MnPTe3, sheet by LDA → electronic DOS in a window of about ±0.2 eV centered on the Fermi energy 0.880 states/eV per atom, degree of spin polarisation around E_F -53.74 %, maximum site-projected spin moment 1.588 Bohr magnetons
magnesium niobate (space group Pbcn), +0.75% shear strain between [100] and [010] by r2SCAN → calculated minimum direct energy gap 4.097 eV [expt.: unstrained MgNb2O6 (Pbcn): optical gap 4.2 eV (single crystal, 15 K, optical absorption edge)]
gallium oxide (space group C2/c) by PBEsol → average Ga-site bond length (5 nearest neighbors) 1.949 Å
Ca2Cu3O4Cl2 (space group I4/mmm) by SevenNet-0 (machine-learned potential) → VRH shear modulus G 27.62 GPa, modulus of elasticity (Hill average) 72.59 GPa, C11 199.8 GPa, C12 101.7 GPa, C13 20.50 GPa, C33 55.05 GPa
Ba3Ti2SnO9 (space group Cmmm) by LAK → volume per atom 13.6 Å³ per atom
Ag2Ga3 (space group P-3m1) by PBEsol → volume per atom 18.3 Å³ per atom
WMo3Te8 (space group Imm2) by LDA → calculated minimum direct energy gap 0.943 eV
cesium dichloroiodide (space group R-3m) by PBE (remark: without LO-TO splitting) → ω_max(Γ) 251 1/cm
CsCl-type LiAg (space group Pm-3m) by PBEsol → Poisson's ratio (Voigt–Reuss–Hill average) 0.366
ordered Sc0.5In0.5N (space group P3m1) by optB88-vdW → incompressibility 132 GPa
ordered CuIn0.75Ga0.25O2 (space group P2/m), at 6 GPa by PBE (remark: doubtful) → hole eff. mass (directional harmonic avg.) 1.243 m0
PbSi4C5 (space group R3m), -1.2% biaxial strain in the (0001) plane by PBE+D3 → strain energy E_s 5.332 meV atom⁻¹, mean biaxial stress (tension positive) -6.117 GPa
ZrSiC2 (space group P3m1) by GW (G0W0@PBE) → calculated band-gap energy 1.13 eV
MnAu (space group C2/m), -1.5% biaxial strain in the (100) plane, other dimensions held by PBEsol → calculated band-gap energy 0.00 eV [expt.: unstrained MnAu (phase not stated): band gap 0 eV (metallic, no gap)]
ordered Mg0.5Zn0.5O (space group P3m1) by GW (G0W0@PBE) → calculated minimum direct energy gap 3.366 eV [expt.: Mg0.5Zn0.5O (alloy, P63mc): band gap 4.5 eV (film)]
CdSc2O4 (space group Fd-3m), on the lattice of CdIn2O4 by SevenNet-0+D3(BJ) (machine-learned potential) → incompressibility 102 GPa
NaLi2F3 (space group I4/mmm) by SevenNet-l3i5 (machine-learned potential) → volume per atom 10.3 Å³ per atom
Na2PO8Cl (space group P3) by MACE-MPA-0 (machine-learned potential) (remark: without LO-TO splitting) → ω_max(Γ) 1098 1/cm
Si2As3PO14 (space group P1), -1% biaxial strain in the (001) plane by PBEsol → cell parameter a 4.449 Å, b 6.427 Å, c lattice constant 7.437 Å, density 4.326 g/cm3, average nearest-neighbour interatomic distance 1.656 Å, smallest first-neighbour distance of silicon 1.755 Å
iron orthogermanate (space group Fd-3m) by LAK → net magnetization 1.14 μ_B/atom
PbAs2S4 (space group Pnma) by PBE → cell parameter a 9.467 Å, b 3.758 Å, c lattice constant 18.53 Å, density 4.889 g/cm3, average nearest-neighbour interatomic distance 2.426 Å, smallest first-neighbour distance of sulfur 2.283 Å [expt.: a = 7.89, b = 4.19, c = 19.62 Å (diffraction, on the paper's own axes); PbAs2S4 (sartorite, P21/c): density 5.05 g/cm³ (calculated from X-ray cell)]
TaSbS5 (space group I4mm) by SevenNet-l3i5 (machine-learned potential) (remark: without LO-TO splitting) → ω_max(Γ) 499 1/cm
ordered Mg0.25Zn0.75S0.5Se0.5 (space group P3m1), at 4 GPa by GLLB-SC → calculated minimum direct energy gap 3.403 eV
K3Mo2O7Br (space group P6_3/mmc) by HSE03 → calculated band-gap energy 4.06 eV
In2PN (space group R3m) by PET-OMat-S (machine-learned potential) → volume per atom 21.0 Å³ per atom
delafossite copper indium oxide by LDA → lowest zone-center optical phonon frequency (negative if imaginary) 128.9 1/cm
manganese metagermanate ilmenite by PBEsol → cell parameter a 5.008 Å, c lattice constant 14.31 Å, density 5.626 g/cm3, average nearest-neighbour interatomic distance 1.919 Å [expt.: a = 5.013 Å (ilmenite, high-pressure phase); MnGeO3 (orthopyroxene, Pbca): density 4.777 g/cm³ (calculated from lattice constants, X-ray diffraction)]
CoNiSe2 (space group P-3m1), +2% biaxial strain in the (0001) plane, other dimensions held by PBE → electronic DOS in a window of about ±0.2 eV centered on the Fermi energy 0.967 states/eV per atom, average electron speed at the Fermi level 2.943 10⁵ m/s, strain energy E_s 10.06 meV atom⁻¹, mean biaxial stress (tension positive) 5.012 GPa
MgCoAu (space group Amm2), at 5 GPa by r2SCAN → DOS at E_F 0.478 states/eV per atom, degree of spin polarisation around E_F -35.71 %, maximum site-projected spin moment 1.869 Bohr magnetons
hexagonal lanthanum bromide by PBEsol (remark: without LO-TO splitting) → ω_max(Γ) 156 1/cm
Ca3La3Sn2 (space group Pmmm), -3% biaxial strain in the (001) plane by PET-MAD-S 1.6 (machine-learned potential) → strain energy E_s 13.56 meV atom⁻¹, mean biaxial stress (tension positive) -2.427 GPa
Cs2Li2SiO4 (space group P-1), -2.4% biaxial strain in the (100) plane by PET-OMat-S+D3(BJ) (machine-learned potential) → volume per atom 15.5 Å³ per atom